Task: estimate the PBE result for the (10-10) surface of Ti3CN2 (P-3m1) (7.9 Å film).
Answer: D(E) averaged from about 0.2 eV below to about 0.2 eV above EF 0.415 states/eV per atom

Task: estimate the LDA result for an ultrathin sheet of 4H(b)-TaSe2 (1L).
Answer: D(E) averaged from about 0.2 eV below to about 0.2 eV above EF 0.606 states/eV per atom

Q: What does PBEsol give for VN(110) surface (F-43m) (t_film = 10.8 Å)?
A: The D(E) averaged from about 0.2 eV below to about 0.2 eV above EF is 0.795 states/eV per atom.

Q: What does PBEsol give for Ti2ZnSi(110) surface (Pmmm) (t_film = 4.5 Å)?
A: The D(E) averaged from about 0.2 eV below to about 0.2 eV above EF is 1.207 states/eV per atom.

Q: What does rev-vdW-DF2 give for an ultrathin sheet of ReSTe (R3m) (2L)?
A: The D(E) averaged from about 0.2 eV below to about 0.2 eV above EF is 0.868 states/eV per atom.

Task: estimate the PW91 result for HfTiSi4(010) surface (Amm2) (t_film = 5.4 Å).
Answer: D(E) averaged from about 0.2 eV below to about 0.2 eV above EF 0.785 states/eV per atom

Q: What does PBE give for TiGe2(010) surface (Immm) (t_film = 8.8 Å) (remark: doubtful)?
A: The D(E) averaged from about 0.2 eV below to about 0.2 eV above EF is 0.465 states/eV per atom.

Task: estimate the WC result for ZrCuSiP(100) surface (P4/nmm) (t_film = 5.3 Å).
Answer: D(E) averaged from about 0.2 eV below to about 0.2 eV above EF 0.683 states/eV per atom

Q: What does PBE give for Pt2GeSi (Pmc21)?
A: The D(E) averaged from about 0.2 eV below to about 0.2 eV above EF is 0.245 states/eV per atom.

Task: estimate the r2SCAN result for YCu (Pm-3m).
Answer: D(E) averaged from about 0.2 eV below to about 0.2 eV above EF 0.541 states/eV per atom and avg. Fermi velocity vF 6.389 10⁵ m/s

Measurements on Pt3Mn (Pm-3m) find an ordered moment of 3.6 μB (for Mn, 77 K, neutron diffraction with magnetization).
Q: What does WC give for L12 Pt3Mn (Pm-3m)?
A: The D(E) averaged from about 0.2 eV below to about 0.2 eV above EF is 0.831 states/eV per atom, the avg. Fermi velocity vF is 4.027 10⁵ m/s, the spin polarisation in the vicinity of the Fermi level is 24.71 % and the max. atomic spin moment ms is 3.804 Bohr magnetons.

Q: What does PBE give for Ti4C3N (R-3m)?
A: The D(E) averaged from about 0.2 eV below to about 0.2 eV above EF is 0.204 states/eV per atom.

Task: estimate the PBE result for a (100)-oriented slab of TaW (thickness of about 8 Å, with substitution of the outermost Ta by Nb).
Answer: D(E) averaged from about 0.2 eV below to about 0.2 eV above EF 1.065 states/eV per atom

Q: What does PBE give for the (010) surface of MnFe2Co (Imm2) (6.0 Å film)?
A: The D(E) averaged from about 0.2 eV below to about 0.2 eV above EF is 1.294 states/eV per atom, the spin polarisation in the vicinity of the Fermi level is -19.77 % and the max. atomic spin moment ms is 3.208 Bohr magnetons.

Q: What does r2SCAN give for Ti2GeSi3(001) surface (P2/c) (t_film = 4.3 Å)?
A: The D(E) averaged from about 0.2 eV below to about 0.2 eV above EF is 0.666 states/eV per atom.

Task: estimate the PBEsol result for LaSn2(100) surface (Cmmm) (t_film = 4.5 Å).
Answer: D(E) averaged from about 0.2 eV below to about 0.2 eV above EF 0.873 states/eV per atom